First-principles data

Experimentally, ZrSiO4 (zircon, tetragonal, I41/amd) has a highest zone-centre phonon of 1008 cm⁻¹ (Raman spectroscopy).
Q: What does PBEsol give for ZrSiO4 in F-43m (remark: without LO-TO splitting)?
A: The highest Γ-point phonon frequency is 1042 cm⁻¹.

Q: What does rigid-ion Morse (force field) give for monoclinic titanium orthosilicate (TiSiO$_4$) in P2, monoclinic (-1.5% axial strain in the [001] direction) (remark: without LO-TO splitting)?
A: The highest Γ-point phonon frequency is 1027 cm⁻¹.

Q: What does PBE give for hexagonal AlIn in P$\bar{6}$m2, hexagonal (remark: without LO-TO splitting)?
A: The highest Γ-point phonon frequency is 191 cm⁻¹.

Q: What does r2SCAN give for tetragonal AsIn$_2$P in P$\bar{4}$m2, tetragonal ((001) in-plane biaxial strain of +1.2%) (remark: without LO-TO splitting)?
A: The highest Γ-point phonon frequency is 294 cm⁻¹.